We ran r²SCAN on spinel MgCr2S4 and found that its volume is 18.8 Å³ per atom.
We ran r2SCAN+rVV10 on Rb3BS3 (P21/c) and found that its volume is 29.0 Å³ per atom. When it is measured, the volume is 29.69 Å³/atom (diffraction).